First-principles data

| Compound | Symmetry | Functional | Remark | net magnetization [Bohr magnetons per atom] | measured |
|---|---|---|---|---|---|
| HgPdSeO6 | P-31c | r2SCAN+rVV10 | - | 0.0 | - |
| La4Se2Br3 | P-3m1, no. 164 | r2SCAN+rVV10 | - | 0.0 | - |
| ZrHf3N | Cm, no. 8 | r²SCAN | - | 0.0 | - |
| Pd3Ni2 | C2/c, no. 15 | r²SCAN | - | 0.5 | - |
| InAsTe3 | R3m, no. 160 | r2SCAN+rVV10 | - | 0.0 | - |
| GaNiLa | P21/c, no. 14 | r²SCAN | - | 0.0 | - |
| marcasite-type RuP2 | Pnnm | r²SCAN | - | 0.0 | - |
| Ag4TeSe2 | C2/m, no. 12 | r²SCAN | - | 0.0 | - |
| SnYb | P4/mmm, no. 123 | r2SCAN+rVV10 | - | 0.0 | - |
| UPrN2 | R-3m, no. 166 | r²SCAN | 4f moments left out | 0.0 | - |
| Sr4Ba3O7 | Immm, no. 71 | HSE06 | - | 0.0 | - |
| Ba5Mn5O14 | Ama2 | r²SCAN | - | 0.0 | - |
| ZnMg4O5 | I4/m, no. 87 | r²SCAN | - | 0.0 | - |
| ABW-type LiZnPO4·H2O | - | r2SCAN+rVV10 | - | 0.0 | - |
| CoCu2SiO5 | C2/c, no. 15 | r2SCAN+U | - | 0.0 | - |
| GaFe6Si | P4/mmm, no. 123 | r²SCAN | - | 1.8 | - |
| Mn5As4 | Cmc21, no. 36 | r²SCAN | - | 0.4 | - |
| AgSrP | P63/mmc, no. 194 | r2SCAN+rVV10 | - | 0.0 | - |
| IrCo8 | I4/mmm, no. 139 | r²SCAN | - | 1.8 | - |
| Al2CoFe | P4/mmm, no. 123 | r²SCAN | - | 0.2 | - |
| LiGe3SbTe5 | R3m | r²SCAN | - | 0.0 | - |
| Al3AgSc4 | Pmmm, no. 47 | r²SCAN | - | 0.0 | - |
| PbBa3F8 | I4/mmm, no. 139 | r²SCAN | - | 0.0 | - |
| RhNb | P4/mmm, no. 123 | r2SCAN+rVV10 | - | 0.0 | - |
| Fe15O16 | P-1, no. 2 | r2SCAN+U | the magnetic order is undecided | 0.2 | - |
| Bi2CoFeO6 | R3 | HSE06 | - | 0.0 | - |
| Fe3MnBi4O12 | P1, no. 1 | HSE06 | - | 0.1 | - |
| B2 CdSm | - | r²SCAN | 4f moments left out | 0.2 | saturation moment per atom 0.025 μB (polycrystal, 77 K, magnetization) |
| GaZnY | P63/mmc, no. 194 | r²SCAN | - | 0.0 | - |
| Ag2CaTe2 | P-3m1, no. 164 | r2SCAN+rVV10 | - | 0.0 | - |
| LiAsTeO6 | P312 | r²SCAN | - | 0.0 | - |
| Cs2PdH6 | Fm-3m | r2SCANh | - | 0.0 | - |